Simulation summary

compound & space group & system & functional & V/N [Å³ per atom] & experiment \\
\hline
rubidium hafnium telluride (Rb2HfTe3) & C2/c, no. 15 & - & r2SCAN+rVV10 & 40.7 & - \\
K9Sc6Sb7Se24 & C2/m, no. 12 & - & r2SCAN+rVV10 & 27.1 & - \\
Pt-Al compound PtAl & P63/mmc, no. 194 & - & r2SCAN meta-GGA & 16.6 & - \\
AuZn16Ge8Si8As31 & P1 & - & HSE06 hybrid DFT & 22.3 & - \\
Ta2WMo2O14 & R-3m & - & r2SCAN+rVV10 & 14.9 & - \\
platinum ditelluride & P21/c, no. 14 & - & r2SCAN meta-GGA & 29.6 & PtTe2 (P-3m1): volume = 24.43 Å³/atom (diffraction) \\
SrCaBiTaO6 & R3, no. 146 & - & r2SCAN meta-GGA & 14.5 & - \\
ZrTaTc2 & Fm-3m & - & r2SCAN meta-GGA & 16.7 & - \\
cesium tungsten nitride (Cs3W2N5) & P-3m1, no. 164 & - & r2SCAN meta-GGA & 28.0 & - \\
thallium(III) arsenate & I41/amd, no. 141 & - & r2SCAN+rVV10 & 13.0 & - \\
Sm-Rh-In compound SmRhIn & P-62m, no. 189 & - & r2SCAN meta-GGA & 21.8 & volume = 21.57 Å³/atom (diffraction) \\
Cu18Au6InTe & Amm2 & - & r2SCAN meta-GGA & 14.3 & - \\
Zr4Zn2N & Fd-3m & - & r2SCAN meta-GGA & 17.2 & - \\
Ni-Ru-Zn compound Ni6RuZn & P-6m2, no. 187 & - & r2SCAN meta-GGA & 11.3 & - \\
Ti19O4N17 & P-1, no. 2 & without spin polarization & r2SCAN meta-GGA & 9.8 & - \\
PbBiAlTiO6 & R3m & - & r2SCAN meta-GGA & 12.0 & - \\